First-principles data

* KZrO₃ (space group C2/m): HSEsol+SOC (remark: without LO-TO splitting) ω_max(Γ) 1070 1/cm
* Hf3TiSe5Te3 (space group P3m1), at 2 GPa: rVV10 (remark: without LO-TO splitting) ω_max(Γ) 268 1/cm
* MgLi5 (space group P-62m), on the lattice of MgSn5: GGA-PBEsol (remark: without LO-TO splitting) ω_max(Γ) 228 1/cm
* Pd5Ag (space group P4/mmm): HISS (remark: without LO-TO splitting) ω_max(Γ) 201 1/cm
* BaCdOPo (space group P6₃mc), +2.25% biaxial strain in the (10-10) plane, other dimensions held: r²SCAN (remark: without LO-TO splitting) ω_max(Γ) 480 1/cm
* ZnZrO₃ (space group R3̄): rigid-ion Morse (force field) (remark: without LO-TO splitting) ω_max(Γ) 787 1/cm
* Pb₂TiHfO₆ (space group P4mm): MACE-MPA-0 (machine-learned potential) (remark: without LO-TO splitting) ω_max(Γ) 776 1/cm
* B₂Ga₂Al₃As₇ (space group R3m): PET-MAD-S 1.6 (machine-learned potential) (remark: without LO-TO splitting) ω_max(Γ) 620 1/cm
* LaS2 (space group C2/m): HSE12 (remark: without LO-TO splitting) ω_max(Γ) 489 1/cm
* ZnPtH₆ (space group R3̄): r²SCAN (remark: without LO-TO splitting) ω_max(Γ) 2191 1/cm
* coloradoite (HgTe), +1.2% biaxial strain in the (001) plane: Stillinger-Weber (force field) (remark: without LO-TO splitting) ω_max(Γ) 170 1/cm; vs experiment: HgTe (zinc blende, F-43m): highest zone-centre phonon 116 cm⁻¹ (film, 1.5 K, resonant Raman scattering)
* Sn₃SSe₅ (space group P3m1), at 2 GPa: r2SCAN+D3(BJ) (remark: without LO-TO splitting) ω_max(Γ) 322 1/cm
* HgZnSe₂ (space group I4̄2d), at 4.5 GPa: HISS (remark: without LO-TO splitting) ω_max(Γ) 250 1/cm
* Sn4GeTe5 (space group R-3m): optB88-vdW (remark: without LO-TO splitting) ω_max(Γ) 134 1/cm
* Cs₂SrCaBr₆ (space group Fm3̄m): HSE (remark: without LO-TO splitting) ω_max(Γ) 199 1/cm
* Fr₂KLaI₆ (space group Fm3̄m): r²SCAN (remark: without LO-TO splitting) ω_max(Γ) 147 1/cm
* W₃MoS₂Se₆ (space group P3m1), -0.75% biaxial strain in the (0001) plane: r2SCAN+D3(BJ) (remark: without LO-TO splitting) ω_max(Γ) 429 1/cm
* Ba₂MgS₂Cl₂ (space group I4/mmm): PET-OMat-S+D3(BJ) (machine-learned potential) (remark: without LO-TO splitting) ω_max(Γ) 386 1/cm
* Ti₆MoWCo₄ (space group I4/mmm): GGA-PBEsol (remark: without LO-TO splitting) ω_max(Γ) 327 1/cm
* Pb2CGe (space group P3m1): PET-MAD-S 1.6 (machine-learned potential) (remark: without LO-TO splitting) ω_max(Γ) 448 1/cm
* InGeSbSe₄ (space group R3m), +6.75% shear strain between [11-20] and [0001]: r2SCAN+rVV10 (remark: without LO-TO splitting) ω_max(Γ) 220 1/cm
* VF₅ (space group P4/n), at 3 GPa: vdW-DF2 (remark: without LO-TO splitting) ω_max(Γ) 741 1/cm
* CaCuSb (space group P6₃/mmc): AM05 (remark: without LO-TO splitting) ω_max(Γ) 233 1/cm
* ScRh₂PtB (space group P4/mmm): r²SCAN (remark: without LO-TO splitting) ω_max(Γ) 619 1/cm